We ran GGA-PBEsol on AgAl in P-3m1 and found that its cell length a is 2.920 Å, its lattice constant c is 8.844 Å, its volumetric mass density is 6.859 g cm⁻³ and its average nearest-neighbor distance is 2.727 Å. We ran SevenNet-0 (machine-learned potential) on B2HfNb in R-3m and found that its compression modulus is 234 GPa. When ordered PbTe0.75S0.25 in Pm-3m is calculated with GGA-PBEsol, the volumetric mass density is 8.178 g cm⁻³, the average nearest-neighbor distance is 3.160 Å, the cell length a is 6.321 Å, the average distance from Te to its 6 nearest neighbors is 3.160 Å and the average distance from S to its 6 nearest neighbors is 3.160 Å. We ran r²SCAN on ordered Zr0.75Hf0.25N in Cmmm and found that its compression modulus is 266 GPa. When ordered Ga0.25Al0.75N in P-4m2 (+3% [001] uniaxial strain) is calculated with PBEsol on HSE06 bands with spin–orbit coupling, the electron mobility (directional average, 300 K) is 545.4 cm2/V·s, the electron mobility along the stress direction at 300 K is 634.0 cm2/V·s, the average electron mobility perpendicular to the stress at 300 K is 501.1 cm2/V·s, the μh (300 K, directional average) is 37.08 cm2/V·s, the longitudinal hole mobility μh (along the stress, T = 300 K) is 21.07 cm2/V·s and the average hole mobility perpendicular to the stress at 300 K is 45.08 cm2/V·s. As measured, Ga0.25Al0.75N (alloy, P63mc) has an electron mobility of 26 cm²/(V s) (film, 5.6e+18 carriers per cm³, n-type, Si-doped). We ran PET-MAD-S 1.6 (machine-learned potential) on antifluorite Li2Se in Fm-3m and found that its mean κ_lat (T = 300 K) is 11.32 W/(m·K) and its direction-averaged lattice contribution to the thermal conductivity at 300 K with every element isotopically pure is 12.38 W/(m·K). When α-aluminium trifluoride in R-3c is calculated with GGA-PBEsol, the cell volume per atom is 11.1 A^3/atom. When it is measured, the volume is 10.90 Å³/atom (diffraction). We ran GGA-PBEsol on Mg2Ag2BiSb in P-4m2 and found that its volumetric mass density is 7.035 g cm⁻³, its average nearest-neighbor distance is 2.824 Å, its average distance from Sb to its 4 nearest neighbors is 2.798 Å and its average distance from Bi to its 4 nearest neighbors is 2.875 Å. When C2HfSi in R3m (in the unit cell of TiSiC2) is calculated with GGA-PBEsol, the calculated minimum direct energy gap is 1.139 eV. When cubic dilithium sulfide is calculated with HSE06@PBE, the calculated minimum direct energy gap is 5.407 eV. We ran WC on 3C-carborundum (+2% [110] uniaxial strain) and found that its calculated bandgap energy is 1.09 eV. In the lab, unstrained SiC (3C, F-43m) shows a band gap of 2.2 eV (bulk). When marcasite-type ruthenium diphosphide in Pnnm is calculated with GGA-PBEsol, the compression modulus is 208 GPa. When CNTi2 in P4/mmm is calculated with LDA, the second-order elastic constant C13 is 131.6 GPa, the second-order elastic constant C33 is 642.6 GPa, the second-order elastic constant C44 is 205.1 GPa, the νH is 0.204, the longitudinal sound velocity vl (polycrystalline) is 10.54 km/s and the transverse acoustic velocity vT in polycrystalline form is 6.428 km/s. In experiments on CNTi2 (alloy, Fm-3m), the Poisson's ratio is 0.17 (sound velocity). We ran GFN1-xTB (tight binding) on B2NP in P-4m2 (-1% [001] uniaxial strain) and found that its cell volume per atom is 8.8 A^3/atom. When ordered Ga0.5Al0.5P in P-4m2 is calculated with MS2 (remark: doubtful), the conduction-band effective mass is 0.34 m0. When zinc-blende aluminium arsenide in F-43m (under biaxial strain of -0.75% in the (001) plane) is calculated with PBE+D3(BJ), the cell volume per atom is 22.6 A^3/atom. As measured, unstrained AlAs (F-43m) has a volume of 22.67 Å³/atom (diffraction). We ran r²SCAN on C3HfVW in P3m1 and found that its cell volume per atom is 10.5 A^3/atom. When NaCl-type lanthanum monosulphide (pressurized to 1.5 GPa) is calculated with GGA-PBEsol, the N(E) within ~0.2 eV of EF is 0.538 states/eV per atom, the average vF is 7.312 10⁵ m/s, the isotropically averaged Drude plasma energy is 5.945 eV and the directionally averaged resistivity–mean free path product is 10.84 10⁻¹⁶ Ω m². When In2PAs in P-4m2 is calculated with GGA-PBE, the calculated bandgap energy is 0.00 eV. When caesium chloride (CsCl) in F-43m is calculated with PW91, the calculated minimum direct energy gap is 4.737 eV. As measured, CsCl (CsCl type, Pm-3m) has a band gap of 8.3 eV (mostly low-temperature values). When hcp Y in P63/mmc is calculated with GGA-PBE, the average vF is 2.695 10⁵ m/s. We ran r²SCAN on CCaGa in P4/nmm and found that its out-of-plane (c-axis) ρλ product is 47.22 10⁻¹⁶ Ω m². When zinc-blende ZnSe (under biaxial strain of +1% in the (111) plane) is calculated with Stillinger-Weber (force field), the strain energy is 1.605 meV/atom and the avg. in-plane stress (+ = tension) is 1.144 GPa. When B20 ruthenium monosilicide is calculated with r²SCAN, the cell volume per atom is 13.0 A^3/atom.